First-principles data

(102)-oriented triclinic BiN9 surface (space group P-1) by r²SCAN -> surface energy per unit area 0.21 J m⁻²
cubic SmHO (space group F-43m), neutral point defect V_O, in the oxygen-rich limit by r²SCAN -> E_f 6.66 eV
AgZn2InTe4 (space group I-4), (103) surface by r2SCAN+rVV10 -> surface energy per unit area 0.49 J m⁻²
Ag3In (space group Fm-3m) by r²SCAN -> ΔHf -0.04 eV/atom
cubic FeCu5O8 (space group F-43m) by r2SCAN+U+rVV10 -> net spin moment 0.21 μB per atom
orthorhombic Pr3SbO7 (space group Cmcm) by HSE06 with spin-orbit coupling where it matters, at 300 K (remark: without spin-orbit coupling) -> electron density-of-states effective mass (HSE06) 0.52 mₑ
beta-Zr2N2S by r²SCAN -> atomic volume 14.6 A^3/atom [measured: volume 14.47 Å³/atom (diffraction)]
monoclinic Zr3Ca2O8 (space group C2/m) by SCAN -> atomic volume 14.2 A^3/atom